First-principles data

| formula | space group | system | expt. | method | remark | result |
|---|---|---|---|---|---|---|
| ZrSiN2O | Cc | - | - | SevenNet-l3i5 (machine-learned potential) | - | Hill shear modulus 44.41 GPa; polycrystalline Young's modulus (Hill) 120.4 GPa; Voigt-Reuss-Hill Poisson ratio ν_VRH 0.356; longitudinal wave speed c_L in a polycrystal 7.593 km s⁻¹; transverse acoustic velocity v_T in polycrystalline form 3.591 km s⁻¹; elastic-constant Debye temperature T_D 479.9 K |
| gallium aluminum nitride GaAl2N3 | P-3m1 | ε_biax = +3.6% in the (10-10) plane, all other strains zero | - | DFT (PBEsol) | - | static dielectric constant ε_0 42.4 |
| ordered Sn0.1Si0.4Ge0.5 | I-4 | uniaxially strained by -0.5% along [001] | - | GFN1-xTB (tight binding) | - | cell volume per atom 23.8 Å3/atom |
| ordered CoGe0.625Si0.375 | R3 | - | - | DFT (PBE) | - | formation enthalpy -0.33 eV atom⁻¹ |
| VMoH | Cm | - | - | DFT-LDA | - | formation enthalpy -0.22 eV atom⁻¹ |
| AlB7N8 | Imm2 | - | - | LAK | doubtful: it includes the strain energy of another functional's geometry | formation enthalpy -1.12 eV atom⁻¹ |
| Na3Cl2Br | P-6m2 | +3% (0001) biaxial strain | - | DFT (PBEsol) | - | out-of-plane strain ε_⊥ for the (0001) orientation -1.169 % |
| In4Ga3AlN8 | Pm | -1% biaxial strain in the (001) plane | - | DFT (PBE) | - | harmonic mean of the directional hole effective masses 0.225 m_0; strain energy 2.193 meV/atom; mean in-plane normal stress in the tension-positive convention -2.477 GPa |
| Ca-La-Zr compound CaLa2Zr | P-3m1 | - | - | optB88-vdW | - | formation enthalpy 0.17 eV atom⁻¹ |
| PbCd5S3Se3 | Cm | - | - | HSE06@PBE | - | calculated direct gap E_g,dir 2.086 eV |
| iron aluminum oxide Fe3AlO6 | R3 | uniaxial [0001] strain of +1.6%, laterally clamped | - | SevenNet-l3i5 (machine-learned potential) | - | strain energy 2.149 meV/atom; stress along the uniaxial loading direction (positive for tension) 4.327 GPa |
| Sc2Ge2Te5 | P-3m1 | P-3m1-type order, 14% pairs of dissimilar atoms | - | rev-vdW-DF2 | - | mass per unit volume 5.635 g/cm3; mean nearest-neighbor separation 2.843 Å; lattice parameter a 4.100 Å; unit cell dimension c 35.35 Å |
| PdNi2 | P-3m1 | +2% uniaxial strain along [0001] | - | PET-OMat-S (machine-learned potential) | - | strain energy 4.055 meV/atom; stress along the uniaxial loading direction (positive for tension) 5.137 GPa |
| In3Al3P2Sb4 | P3m1 | - | - | r2SCAN meta-GGA | - | cell volume per atom 29.1 Å3/atom |
| ordered Sn0.5Ge0.25Si0.25O2 | I-4 | - | - | DFT (PBE) | - | formation enthalpy -1.71 eV atom⁻¹ |
| tetrataenite (NiFe) | - | - | volume 11.49 Å³/atom (diffraction) | DFT (PBEsol) | - | cell volume per atom 10.8 Å3/atom |
| luzonite AlGa3As4 | P-43m | - | Ga0.75Al0.25As (alloy, F-43m): band gap 1.81 eV (film, 300 K, direct, reflectivity) | DFT (PBEsol) | - | calculated band gap 0.75 eV |
| tantalum platinum sulfide TaPtS4 | P2/m | at 2 GPa | - | PBE+D3(BJ) | - | calculated band gap 0.00 eV |
| MgHgSeTe | P3m1 | - | - | HSEsol | - | calculated band gap 0.62 eV |
| ZnAl6SiN8 | Pm | +1.5% (010) biaxial strain | - | PBEsol+D3(BJ) | - | calculated band gap 3.23 eV |
| Be-Au compound BeAu2 | I4/mmm | - | - | CHGNet 0.3.0 (machine-learned potential) | doubtful: it relaxed to a cell whose proportions differ from the given one's by over 8%; without LO-TO splitting | top zone-centre optical mode 283 cm^-1 |
| cadmium manganese oxide CdMn2O4 | Fddd | - | CdMn2O4 (I41/amd): density 5520 kg/m³ | DFT (PBE) | - | mass per unit volume 5.499 g/cm3; mean nearest-neighbor separation 1.966 Å; lattice parameter a 8.217 Å; unit-cell edge length b 8.350 Å; unit cell dimension c 10.08 Å; average of the 4 shortest interatomic distances from the Cd site 2.189 Å |
| Fe2CoNi | Cm | - | - | r2SCAN meta-GGA | - | net magnetic moment μ 2.03 μB/atom |
| Al6NP3Sb2 | P3m1 | at 6 GPa | - | PBE+D3(BJ) | - | mean density of states in a window of roughly ±0.4 eV centred on E_F 0.113 states/eV per atom |
| 4H-ZnS | P63mc | - | band gap 3.85 eV (4H) | WC | - | calculated direct gap E_g,dir 1.854 eV |
| antifluorite Na2Se | - | +1% (110) biaxial strain | - | DFT (PBEsol) | - | static dielectric constant ε_0 7.3 |
| scandium titanium bismuth oxide Sc2TiBiO6 | R3 | +2.4% (11-20) biaxial strain | - | MACE-MPA-0 (machine-learned potential) | - | cell volume per atom 13.1 Å3/atom |
| zinc tungsten oxide ZnWO4 | P2/c | uniaxially strained by -0.75% along [100] | - | DFT (PBEsol) | - | calculated band gap 2.78 eV |
| manganese nickel nitride Mn2Ni2N | Cmmm | at 12 GPa | - | r2SCAN meta-GGA | - | mean density of states in a window of roughly ±0.2 eV centred on E_F 0.583 states/eV per atom; DOS spin polarization near E_F 9.60 %; largest single-site spin moment (m_max) 3.255 μ_B |
| lithium titanium oxide Li2TiO3 | C2/c | -1.6% (001) biaxial strain | - | optB88-vdW | - | calculated band gap 2.47 eV |
| PbBrI | R3m | - | - | rev-vdW-DF2 | - | lattice parameter a 4.496 Å; unit cell dimension c 20.07 Å; mass per unit volume 5.871 g/cm3; mean nearest-neighbor separation 3.125 Å; shortest bond length from Br to its first coordination sphere 3.069 Å; largest Br–ligand distance in the first coordination shell 3.069 Å |
| YLuPBi | R3m | - | - | DFT (PBE) | - | mean density of states in a window of roughly ±0.2 eV centred on E_F 0.269 states/eV per atom; average v_F 5.802 10⁵ m/s |